DFT results

Crystal	Symmetry	Case	Method	Remark	Result	observed
BaCaNi	#11	uniaxially strained by -2% along [100]	r2SCAN meta-GGA	-	energy relative to the unstrained cell 0.544 meV/atom; uniaxial stress, positive in tension -0.252 GPa	-
HfO3Sr	#63	-	r2SCAN+D3(BJ)-ATM	-	formation energy -3.59 eV per atom	HfO3Sr (monoclinic): formation enthalpy -1783.6 kJ/mol (298 K)
CO2	#62	at a pressure of 1 GPa	PET-OMAD-S+D3(BJ) (machine-learned potential)	-	volume 13.3 Å³ per atom	CO2 (Pa-3) at ambient pressure: volume 14.82 Å³/atom (150 K, diffraction)
BW2	#140	under biaxial strain of +1.5% in the (110) plane	r2SCAN meta-GGA	-	strain normal to the (110) plane -1.119 %	-
Al3PSb2	#119	under biaxial strain of -1.5% in the (001) plane	PET-OMAD-S (machine-learned potential)	-	energy relative to the unstrained cell 3.244 meV/atom; mean in-plane stress, positive in tension -1.314 GPa	-
Ag2Au3	#12	under biaxial strain of -2.4% in the (001) plane	EAM (force field)	-	lowest optical phonon at the zone centre (negative if imaginary) 57.71 cm⁻¹	-
GeO8SrV2	#12	-	r2SCAN meta-GGA	-	volume 13.7 Å³ per atom	-
chalcostibite CuS2Sb	-	under biaxial strain of -0.5% in the (001) plane	r2SCAN meta-GGA	without LO-TO splitting	highest zone-center phonon frequency 343 cm⁻¹	CuS2Sb (chalcostibite, Pnma): highest zone-centre phonon 335 cm⁻¹ (film, Raman)
Cd2SSe	#122	-	DFT (PBEsol)	-	calculated band gap 0.72 eV	-
Co3Mn	#166	in the unit cell of RuCo3	r2SCAN meta-GGA	-	lowest optical phonon at the zone centre (negative if imaginary) 88.69 cm⁻¹	-
KLiO	#129	-	DFT (PBEsol)	-	calculated smallest direct gap 3.364 eV	-
CoHfNiTi	#38	-	r2SCAN+rVV10	-	density of states within about 0.2 eV of the Fermi level 0.792 states/eV per atom; mean Fermi velocity 2.650 10⁵ m/s	-